Al1 S3 Se1 W1 in Amm2, orthorhombic / SOGGA / average volume per atom: 19.1 Å³ per atom
Al1 In1 Ra1 Te4 in I222, orthorhombic, under uniaxial strain of +1.2% in the [100] direction / PBEsol / average volume per atom: 36.7 Å³ per atom
H2 Hf1 Te1 in R3m, rhombohedral / LDA / average volume per atom: 13.0 Å³ per atom
KBaSeCl in P4/mmm / r2SCAN / average volume per atom: 34.5 Å³ per atom
LuBiO3 in R-3 / PBEsol / average volume per atom: 14.7 Å³ per atom
Ag4 K1 Nb2 S8 Tl1 in Pm, monoclinic / r2SCAN (remark: doubtful: it relaxed to a cell whose proportions differ from the given one's by over 8%) / average volume per atom: 28.2 Å³ per atom
C2 Y1 in C2/m, monoclinic / r²SCAN+SOC / average volume per atom: 13.2 Å³ per atom; vs experimental value: C2 Y1 (I4/mmm): volume = 13.95 Å³/atom (diffraction)
ordered Hg0.5Zn0.5Se in P-4m2, tetragonal, pressurized to 3 GPa / LDA / average volume per atom: 23.5 Å³ per atom
AuAgIn3Sn in Pmm2, at 4.5 GPa / r2SCAN / average volume per atom: 22.8 Å³ per atom
Al2 Ir1 Pt1 in Cmmm, orthorhombic / r²SCAN+SOC / average volume per atom: 13.9 Å³ per atom
rocksalt InSe in Fm-3m, cubic, (001)-plane biaxial strain: +1.5% / PBEsol+SOC (remark: doubtful: the k-mesh, or the interpolation on it, may be too coarse) / average volume per atom: 24.9 Å³ per atom
Au1 Cu1 V2 in P4/mmm, tetragonal / LDA / average volume per atom: 13.2 Å³ per atom
La2Zn2Sn in Immm / r2SCAN / average volume per atom: 25.6 Å³ per atom
Ag1 Au3 Cu2 in P4/mmm, tetragonal / PBEsol / average volume per atom: 15.1 Å³ per atom
InScGe2O7 in C2 / HSE06 / average volume per atom: 12.7 Å³ per atom
ordered SnS0.25Se0.25Te0.5 in R-3m, rhombohedral / PBEsol / average volume per atom: 27.8 Å³ per atom